At the PBEsol level, HfSnS2Se2 (Imm2) shows a volume per atom of 24.4 A^3/atom.
At the r2SCAN level, InRuAs (P-62m) shows a volume per atom of 17.5 A^3/atom.
According to PBEsol, α-cristobalite silica (P4₁2₁2) (+1% isotropic strain within the (001) plane) has a volume per atom of 15.3 A^3/atom. In experiments on unstrained SiO2 (P41212), the volume is 14.27 Å³/atom (diffraction).
According to HSE12s, InPdZr (P6₃/mmc) has a volume per atom of 18.9 A^3/atom.
According to SevenNet-0 (machine-learned potential), F₆NiPt (R3̄) (+0.75% isotropic strain within the (101̄0) plane) has a volume per atom of 13.0 A^3/atom. In the lab, unstrained F6NiPt (R-3) shows a volume of 12.00 Å³/atom (diffraction).
At the r2SCAN level, copper(I) tetracyanoborate (P4̄3m) (-0.8% isotropic strain within the (001) plane) shows a volume per atom of 15.6 A^3/atom.
According to SevenNet-l3i5 (machine-learned potential), MoAg8 (I4/mmm) has a volume per atom of 18.2 A^3/atom.
According to r2SCAN+D4, CsBrF2 (Pnnm) (at 8 GPa) has a volume per atom of 19.6 A^3/atom.
According to PET-OMat-S (machine-learned potential), Al₂Ga₄N₄PSb (Cm) has a volume per atom of 15.0 A^3/atom.
At the MACE-MPA-0 (machine-learned potential) level, rock-salt zinc oxide (Fm3̄m) shows a volume per atom of 10.2 A^3/atom. In the lab, ZnO (P63mc) shows a volume of 11.90 Å³/atom (293 K, diffraction).
According to PET-MAD-S 1.6 (machine-learned potential), Sc3Zn2Ge (P-3m1) has a volume per atom of 18.5 A^3/atom.
At the PBEsol level, cesium lead bromide (I4/mcm) shows a volume per atom of 39.2 A^3/atom. As measured, CsPbBr3 (Pnma) has a volume of 39.83 Å³/atom (diffraction).
According to GFN1-xTB (tight binding), ordered In₀.₂₅Ga₀.₅Al₀.₂₅P (P4̄2m) (+0.5% isotropic strain within the (001) plane) has a volume per atom of 23.0 A^3/atom.
According to r2SCAN, CGaSc₂Zr (P4/mmm) has a volume per atom of 17.8 A^3/atom.
According to r2SCAN, BaCdSn (Cmcm) has a volume per atom of 34.4 A^3/atom.
At the LDA level, Cd₂Mg₄Se₅Te (P1) shows a volume per atom of 27.1 A^3/atom.
At the rev-vdW-DF2 level, AlAs₂B₃P₂ (P3m1) shows a volume per atom of 14.7 A^3/atom.
At the GAM level, Bi₂Ga₃P (P3m1) shows a volume per atom of 30.9 A^3/atom.
At the r2SCAN+rVV10 level, Hf₂N₂Ti (R3̄m) shows a volume per atom of 12.9 A^3/atom.
According to HSE06, S₃Se₂TeZn₆ (P3m1) has a volume per atom of 22.5 A^3/atom.
At the CHGNet 0.3.0 (machine-learned potential) level, In₄N₂PSb (P3m1) (remark: doubtful: it relaxed to a cell whose proportions differ from the given one's by over 8%) shows a volume per atom of 22.1 A^3/atom.
At the HSE06 level, N₅Nb₄ (I4/m) shows a volume per atom of 11.0 A^3/atom. In the lab, it shows a volume of 11.28 Å³/atom (diffraction).
According to SCAN, L12 PdCu3 (Pm-3m) (at 3 GPa) has a volume per atom of 12.1 A^3/atom. As measured, PdCu3 (Pm-3m) at ambient pressure has a volume of 12.56 Å³/atom (diffraction).
At the vdW-DF3-opt1 level, BiFeLa₃ (R3m) (-2% isotropic strain within the (0001) plane) shows a volume per atom of 27.8 A^3/atom.
At the MACE-MPA-0 (machine-learned potential) level, Nb2WMo (P4/mmm) shows a volume per atom of 17.0 A^3/atom.
According to PBEsol, Mo₂Zr₃ (R3̄m) has a volume per atom of 19.0 A^3/atom.
At the PBEsol level, Mg2Sb2O7 (C2/m) shows a volume per atom of 13.7 A^3/atom.
According to PET-OMat-S (machine-learned potential), Heusler MnCo2Si (Fm-3m) (-1% biaxial strain in the (001) plane) has a volume per atom of 11.1 A^3/atom. Experiment gives unstrained MnCo2Si (Fm-3m) a volume of 11.09 Å³/atom (diffraction).
According to PBEsol, AlRu₂Sc₂ (Immm) has a volume per atom of 17.2 A^3/atom.
At the LDA level, ordered InP₀.₂As₀.₈ (I4̄m2) (-1.2% isotropic strain within the (001) plane) shows a volume per atom of 26.8 A^3/atom.
At the r2SCAN level, ordered CsAuSe₁.₅S₀.₅ (Amm2) shows a volume per atom of 32.0 A^3/atom.
According to BEEF-vdW, kesterite-type CZTS (+2.4% isotropic strain within the (001) plane) has a volume per atom of 21.3 A^3/atom. In the lab, unstrained Cu2ZnSnS4 (I-4) shows a volume of 20.02 Å³/atom (293 K, diffraction).